DFT results

- SrSnNbTiO6 [F-43m], +1.5% biaxial strain in the (001) plane: DFT (r2SCAN) DOS near E_F (about ±0.2 eV) 0.271 states/eV per atom
- zinc-blende InP [F-43m]: DFT (r2SCAN) lattice parameter a 5.903 Å, crystallographic density D_x 4.708 g cm⁻³, ⟨d_NN⟩ 2.556 Å [experiment: a = 5.86 Å (cubic), density = 4.79 g/cm³ (cubic)]
- TiW5N6 [C2/m]: PET-OMat-S (machine-learned potential) ΔH_f -0.28 eV atom⁻¹
- Si [Ia-3]: PET-OMat-S (machine-learned potential) volume 18.4 A^3/atom [experiment: volume = 18.26 Å³/atom (diffraction)]
- As1 Mn1 N1 Sn1 [P3m1]: RPBE theoretical band gap 0.00 eV
- Ti4C3Si MAX phase: DFT (PBEsol) (remark: without LO-TO splitting) highest optical phonon frequency at Γ 708 cm⁻¹
- As2 B5 P3 [R3m], +1.5% uniaxial strain along [0001]: DFT (PBEsol) lattice parameter a 3.266 Å, lattice parameter c 40.66 Å, crystallographic density D_x 3.937 g cm⁻³, ⟨d_NN⟩ 1.986 Å, minimum first-shell distance around P 1.963 Å, maximum distance from P to its first-shell neighbors 1.996 Å
- Co5 Ga1 Pr3 [Imma]: DFT (PBE) volume 18.7 A^3/atom
- F7 Fe1 Li2 Ni1 [Imma]: PBE+U lattice parameter a 7.316 Å, b 10.36 Å, lattice parameter c 6.964 Å
- FeNiB2 [Imma], +4.5% biaxial strain in the (001) plane: revPBE DOS near E_F (about ±0.2 eV) 0.478 states/eV per atom, near-E_F spin polarization -54.58 %, maximum spin magnetic moment on a single atom 0.907 Bohr magnetons
- WTeMoO9 [P-3m1], P-3m1 order with 100% unlike pairs: DFT (PBEsol) ΔH_f -1.65 eV atom⁻¹
- Ba1 Ga2 O4 [Cc]: DFT (PBEsol) electron effective mass 0.36 m_e
- Lu1 O4 Ta1 [P-4m2]: DFT (PBEsol) ΔH_f -3.25 eV atom⁻¹
- O3-type NaCrS2 [R-3m]: DFT (r2SCAN) maximum spin magnetic moment on a single atom 2.848 Bohr magnetons [experiment: ordered moment = 2.48 μB (for Cr, powder neutron diffraction)]
- C1 O2 [P6_222], at 6 GPa: AM05 (remark: doubtful) hole effective mass (harmonic mean over directions) 1.678 m_e
- Ge2 Si1 Sn3 [Cm], -3.6% uniaxial strain along [100], other dimensions held: GFN1-xTB (tight binding) strain energy 11.34 meV atom⁻¹, σ (uniaxial, tension positive) -3.622 GPa
- Hf3InN4 [Pm-3m]: DFT (PBE) crystallographic density D_x 11.97 g cm⁻³, ⟨d_NN⟩ 2.305 Å, lattice parameter a 4.609 Å, ⟨d⟩ from the Hf site to its 6 NNs 2.305 Å
- C1 Hf2 N6 Zr5 [Cm], +2.4% biaxial strain in the (001) plane: DFT (r2SCAN) theoretical band gap 0.00 eV
- Fe1 S1 Se1 [Pmn2_1], -2.4% biaxial strain in the (100) plane: PET-OMAD-S (machine-learned potential) strain energy 17.22 meV atom⁻¹, average in-plane stress (tensile positive) -8.457 GPa
- Ag1 I6 Rb2 Sb1 [P4/mmm]: DFT (PBEsol) lattice parameter a 5.888 Å, lattice parameter c 12.00 Å, crystallographic density D_x 4.638 g cm⁻³, ⟨d_NN⟩ 3.128 Å
- Mn1 O9 S3 Sr2 [P-1]: DFT (r2SCAN) maximum spin magnetic moment on a single atom 4.560 Bohr magnetons
- Hf1 N2 Zr1 [P4/mmm], +0.8% biaxial strain in the (001) plane: DFT (LDA) theoretical band gap 0.00 eV
- YHfFe4 [F-43m], spins ferromagnetic: DFT (r2SCAN) theoretical band gap 0.00 eV
- B1 Co1 [Pnma], at 5 GPa: DFT (r2SCAN) melting point 1953 K [experiment: B1 Co1 (Pnma) at ambient pressure: melting point = 1733 K]